Compound & Space group & System & Functional & Calculated smallest direct band-gap energy E$_{g}$,dir [eV] & observed \\
\hline
rock-salt SrO & Fm-3m & on the r2SCAN structure & B3LYP & 5.31 & smallest direct gap = 5.79 eV (at X, at an unstated temperature, by optical measurements, on a single crystal) \\